DFT results

[DFT (LDA)] Br₆PbRb₂Sr [P2₁/c]: calculated band gap E_g = 2.5 eV
[PBE+D3(BJ)] K₈O₃Se [Pm3̄m]: calculated band gap E_g = 1.6 eV
[HSE06@PBE] CsF₆HfRb [P3m1], +3% uniaxial strain along [11-20], other dimensions held: calculated band gap E_g = 9.1 eV
[DFT (LDA)] ordered Zr₀.₅Hf₀.₅Cl₃ [P3̄1m]: calculated band gap E_g = 0.0 eV
[DFT-PBE] MoO₅Zr [Pmn2₁]: calculated band gap E_g = 0.9 eV
[DFT-PBEsol] C15 Laves phase BaPd2 [Fd-3m], +0.8% biaxial strain in the (001) plane: calculated band gap E_g = 0.0 eV
[DFT-PBEsol] thallium gallium telluride [I4/mcm], on the lattice of TlInTe2 (remark: doubtful: the gap is so narrow that the bands may be crossed or inverted): calculated band gap E_g = 0.1 eV; vs experimental value: unstrained TlGaTe2 (I4/mcm): band gap 0.84 eV (thermal gap from electrical transport)
[HSEsol] ordered Sn₀.₃Ge₀.₄Si₀.₃ [Cm]: calculated band gap E_g = 0.6 eV
[DFT-r2SCAN] germanium diselenide, nanosheet, +1.6% biaxial strain in its plane: calculated band gap E_g = 0.3 eV
[HSE06@PBE] Sr2ZrHfO6 [Amm2]: calculated band gap E_g = 5.5 eV
[HSEsol] TaNbP2 [Imm2] (remark: doubtful: the step to a band edge, which was taken from another method's bands, may not hold here): calculated band gap E_g = 0.0 eV
[HSE06@PBE] GeHfO₆Zn₂ [R3]: calculated band gap E_g = 5.0 eV